Computed values

When Sn4Ge2Se3Te3 (P2/m) (at 4 GPa) is calculated with r2SCAN, the volume per atom is 26.2 Å3/atom. We ran PBE on Fe$_{2}$PtNi$_{5}$ (Pmmm) (biaxially strained by -2% in the (001) plane) and found that its longest Ni bond length in the first coordination shell is 2.615 Å and its out-of-plane strain normal to (001) is 2.270 %. We ran vdW-DF on Ti$_{2}$PtZn (P4/mmm) and found that its calculated VBM–CBM gap is 0.00 eV. We ran PBE on a sheet of ZnIn2S4 and found that its cell parameter a is 3.915 Å, its ⟨d$_{NN}$⟩ is 2.436 Å, its vertical height h between the lowest and highest atoms is 9.679 Å, its distance from zinc to the closest atom in its first coordination shell is 2.275 Å and its longest Zn bond length in the first coordination shell is 2.275 Å. We ran GW (G₀W₀@PBE) on TiOBr2 (P4/mmm) and found that its calculated VBM–CBM gap is 2.04 eV. When Pb$_{3}$ZrTi$_{2}$O$_{9}$ (Cmm2) (+4.5% shear, axes [010] and [100]) is calculated with MACE-MPA-0 (machine-learned potential), the strain-induced change in total energy is 3.903 meV atom⁻¹ and the shear stress σ$_{s}$ is 1.879 GPa. When MgZnSc$_{4}$O$_{8}$ (F-43m) (uniaxial strain ∥ [001]: -1.2%) is calculated with r2SCAN, the ρ$_{calc}$ is 3.949 g cm⁻³, the ⟨d$_{NN}$⟩ is 2.046 Å, the distance from scandium to the closest atom in its first coordination shell is 2.103 Å, the longest Sc bond length in the first coordination shell is 2.122 Å and the average lateral strain is 0.404 %. When ordered Ta$_{0.25}$Nb$_{0.75}$P (C2) (biaxially strained by -1.5% in the (001) plane) is calculated with r2SCAN+D3(BJ)-ATM, the strain-induced change in total energy is 10.78 meV atom⁻¹ and the half-trace of the in-plane stress tensor (compression negative) is -7.457 GPa. When LiSr2ReO6 (P4/mmm) (P4/mmm order with 67% unlike pairs) is calculated with r2SCAN+rVV10, the configurational energy (Fm-3m ordering taken as zero) is 212.9 meV atom⁻¹. When NbWS$_{2}$Se$_{2}$ (P-6m2) is calculated with GFN1-xTB (tight binding), the average DOS within approximately ±0.2 eV of the Fermi level is 0.821 states/eV per atom. We ran Stillinger-Weber (force field) on HgZn$_{2}$SeTe$_{2}$ (P3m1) and found that its volume per atom is 28.3 Å3/atom. When 4H-SiC (uniaxial strain ∥ [1-100]: +1.6%) is calculated with r2SCAN, the mean electronic dielectric constant ε$_{∞}$ is 6.652. Experiment gives unstrained SiC (4-layer polytype, P63mc) an electronic permittivity of 6.56 (in the basal plane, long-wavelength limit of Cauchy fit to measured indices). We ran PBE on SnGeSi$_{2}$O$_{8}$ (C2) (biaxially strained by -1.5% in the (001) plane) and found that its longest O bond length in the first coordination shell is 1.757 Å and its out-of-plane strain normal to (001) is 0.465 %. We ran PBE on LuFeTe$_{3}$ (Pm-3m) (in the unit cell of LaFeTe$_{3}$) and found that its calculated VBM–CBM gap is 0.00 eV. When ordered W$_{0.5}$Mo$_{0.5}$O$_{3}$ (P2$_{1}$/m) is calculated with rVV10 (remark: without LO-TO splitting), the highest optical phonon frequency at Γ is 1012 cm-1. When InVP2I2 (P-6m2) (+1% biaxial strain in the (0001) plane, other dimensions held) is calculated with MS2, the average DOS within approximately ±0.2 eV of the Fermi level is 0.400 states/eV per atom.